Computed values

r²SCAN+rVV10 predicts that AuTaWTe5 in #186 has a total magnetic moment per atom of 0.00 μB/atom. r2SCAN predicts that La2HfO5 in #14 has a B0 of 149 GPa. r²SCAN+rVV10 predicts that TeO2F2 in #14 has a B0 of 50 GPa. r2SCAN gives the (110) C38-type manganese aluminum germanide surface a surface energy γ of 1.27 J/m². r2SCAN gives NaAgFe2S4 in #7 a volume per atom of 23.2 Å³ per atom. r²SCAN+U predicts that MnOF in #113 has a max. atomic moment of 3.52 μB, a Js of 1.42 T and an E(lowest non-FM order) − E(FM) of 39.9 meV per magnetic atom. r2SCAN predicts that Hf3GeSi in #65 has a B0 of 146 GPa. r²SCAN+rVV10 predicts that CuInXeBr4 in #147 has an enthalpy of formation of -0.68 eV/atom. In the lab, AlPO4 (phase not stated) shows a density of 2.56 g/cm³ (296 K). r2SCAN predicts that aluminium orthophosphate in #22 has a volumetric mass density of 2.21 g/cm3 and a cohesive energy Ec of 5.65 eV/atom. Experiment gives Fe2SiO4 (Pnma) a volume of 10.78 Å³/atom (296 K, diffraction). r2SCAN predicts that iron(II) orthosilicate in #122 has a volume per atom of 11.7 Å³ per atom. r2SCAN predicts that Mg2NiSn in #216 has a total magnetic moment per atom of 0.00 μB/atom. HSE06 gives LaAuSe in #62 a calculated Eg of 0.21 eV. PBEsol predicts that the (11-28) ordered LaBeGe0.5Si0.5 surface in #186 has a surface energy γ of 1.40 J/m². HSE06 fit to orders gives Ni3Fe8TeO18 in P3 (transition: either) a T_ord^MFA (HSE06 total-energy mapping) of 915 K, a paramagnetic Curie temperature θp by energy-mapping analysis with HSE06 of -825 K and a magnon band width W_mag (HSE06 fit to spin configurations) of 105 meV. r2SCAN gives In6ReO12 in R-3 a volume per atom of 12.3 Å³ per atom. r²SCAN+rVV10 predicts that LaCr3As3 in #1 has a volume per atom of 18.6 Å³ per atom. HSE06 predicts that Ca2Os2O7 in #227 has a total magnetic moment per atom of 0.00 μB/atom. HSE06 predicts that Ga2GeSi2Te3 in #160 has a calculated direct band gap of 1.17 eV and a calculated band gap with SOC of 0.52 eV. r²SCAN+rVV10 predicts that the (10-10) Ta2MnCo3 surface in #194 has a work function Φ of 4.52 eV. r2SCAN gives In3SnGeBiAs2 in #160 a volumetric mass density of 5.99 g/cm3, an energy above the convex hull of competing phases of 61 meV/atom, a cohesive energy Ec of 2.95 eV/atom and a DOS at EF of 0.05 per eV per atom. r2SCAN predicts that MnRu3Si4 in #1 has a max. atomic moment of 3.25 μB, a Js of 0.00 T, a magnitude of the spin polarization at the Fermi level of 0.00 % and an E(lowest non-FM order) − E(FM) of -35 meV per magnetic atom. PBEsol+DMFT at 600 K with J = 0.1 eV and a fixed double counting predicts that TiNb3S6 in Cmc21 (j: 0.1, double counting: fixed, bands: pbesol, kelvin: 600) has a magnetic-ion character at the poorer band edge in DMFT, set to 0 if gapless or if a wide band determines the gap of 0.00 %. r2SCAN gives the (010) surface of Zr3RuO in Cmcm a work function Φ of 3.68 eV. Experimentally, Bi2O3 (monoclinic, P21/c) has a cohesive energy of 3.573 eV per atom (0 K). Experimentally, Bi2O3 (α (bismite), P21/c) has a density of 9.371 g/cm³ (X-ray). r²SCAN+rVV10 gives Bi2O3 in Ia-3 a volumetric mass density of 9.11 g/cm3 and a cohesive energy Ec of 3.95 eV/atom. r²SCAN+U predicts that Ni7Mn23O40 in #2 has a B0 of 174 GPa. r²SCAN+U gives diiron nickel tetraoxide in #12 a volume per atom of 10.3 Å³ per atom. r²SCAN+rVV10 predicts that MgAlSb in #129 has a total magnetic moment per atom of 0.00 μB/atom. r2SCAN gives MnIr3O8 in Immm a volume per atom of 10.3 Å³ per atom. r2SCAN gives W4CrSi3 in #140 a max. atomic moment of 1.98 μB, a Js of 0.00 T, a magnitude of the spin polarization at the Fermi level of 0.00 % and an E(lowest non-FM order) − E(FM) of -149 meV per magnetic atom. r2SCAN predicts that Cs2NiAs2 in #14 has a max. atomic moment of 0.02 μB and a Js of 0.02 T. r2SCAN gives FeIn4Si5 in #25 a volume per atom of 20.4 Å³ per atom. r²SCAN+rVV10 predicts that PtSi2As4 in #10 has a volume per atom of 21.3 Å³ per atom.